SrAg2Sn2 (I4/mmm): calculated and measured properties

Lattice constant a
- calculated, PBEsol: 4.654 Å
- calculated, LDA: 4.604 Å
- calculated, r²SCAN: 4.712 Å
- expt.: 4.67 Å (diffraction)

Lattice constant c
- calculated, PBEsol: 11.47 Å
- calculated, r²SCAN: 11.56 Å
- calculated, LDA: 11.26 Å
- expt.: 11.73 Å (single crystal, single-crystal X-ray diffraction)

Volume
- calculated, r²SCAN: 25.67 Å³/atom
- calculated, vdW-DF2: 29.56 Å³/atom
- calculated, r2SCAN+rVV10: 25.2 Å³/atom
- calculated, TM: 24.82 Å³/atom
- calculated, r2SCAN+SOC: 25.64 Å³/atom
- calculated, LDA: 23.87 Å³/atom
- calculated, PBE: 26.37 Å³/atom
- calculated, rev-vdW-DF2: 26.6 Å³/atom
- calculated, PBEsol: 24.86 Å³/atom
- calculated, PET-OMAD-S (machine-learned potential): 24.79 Å³/atom
- calculated, revPBE: 27.43 Å³/atom
- expt.: 25.58 Å³/atom (diffraction)